Computed values

Calculations on Ge2SiN4 (space group I-42d) with PBE+D3 yield a computed band gap of 2.39 eV.
Calculations on CuNiAl (space group Pmmm) with DFT-PBEsol yield a computed band gap of 0.00 eV.
With HSE06@PBE, we obtain for ordered Al1.5Ga0.5O3 (space group R3) (ε_biax = +1% in the (0001) plane) a computed band gap of 6.41 eV. When Al1.5Ga0.5O3 (alloy, R-3c) is measured, the band gap is 7.88 eV (film, XPS energy-loss onset).
With HSE06@PBE, we obtain for a two-dimensional (2D) nanosheet of ordered W0.5Mo0.5Te2 a computed band gap of 1.68 eV.
With vdW-DF, we obtain for NbPF (space group Cmmm) ([010] axis strained by -3.6%, remaining dimensions unchanged) a computed band gap of 0.00 eV.
With HSE03, we obtain for CuAu-ordered GaAlN2 (space group P-4m2) a computed band gap of 3.95 eV.
With HSE06@PBE, we obtain for defect chalcopyrite cadmium gallium selenide (ε_biax = -1% in the (110) plane) a computed band gap of 2.25 eV. In the lab, unstrained CdGa2Se4 (I-4) shows a band gap of 2.43 eV.
Calculations on PtNi3Al4 (space group R3) (fixed PtNi3Ga4 cell) with PW91 yield a computed band gap of 0.00 eV.